Computed values

a (100)-oriented Al3As2Sb surface (space group I-4m2, No. 119) (4.2 Å film) was studied in PBE, where its calculated bandgap energy equals 1.43 eV. A sheet of Sn2SiGeSe8 was studied in PBE, where its calculated bandgap energy equals 0.17 eV. Within HSE06, Hf2N2Se (space group P-3m1, No. 164) is found to have a calculated bandgap energy of 1.42 eV. Within LDA, a (100)-oriented LiAg3 surface (space group I4/mmm, No. 139) (4.0 Å film) is found to have a calculated bandgap energy of 0.00 eV. Within revPBE, a sheet of YCI is found to have a calculated bandgap energy of 0.00 eV. Within HSE06, K2PtCl6-type rubidium hafnium chloride is found to have a calculated bandgap energy of 5.49 eV. Within PBEsol, a (001)-oriented strontium zinc oxide surface (space group Pnma, No. 62) (11.3 Å film) is found to have a calculated bandgap energy of 1.88 eV. Experiment gives SrZnO2 (Pnma) a band gap of 3.95 eV (nanostructure, optical absorption edge). An atomically thin sheet of SiSSe (space group P3m1, No. 156) (2 layers) was studied in HSE03, where its calculated bandgap energy equals 0.99 eV. Within PBE0@PBE, a (110)-oriented Rb4HCl3 surface (space group P4/mmm, No. 123) (6.5 Å film) is found to have a calculated bandgap energy of 4.56 eV. The (11-20) surface of InGa2Sb2As (space group P3m1) (8.6 Å film) was studied in PBE, where its calculated bandgap energy equals 0.76 eV. PtMo3Te8 (space group Pmm2, No. 25) was studied in r2SCAN+rVV10, where its calculated bandgap energy equals 0.00 eV. Within PBE+rVV10L, a (001)-oriented SRO surface (space group Pnma, No. 62) (5.5 Å film) is found to have a calculated bandgap energy of 0.00 eV. In experiments on bulk SrRuO3 (Pnma), the band gap is 0 eV (a metal, no gap).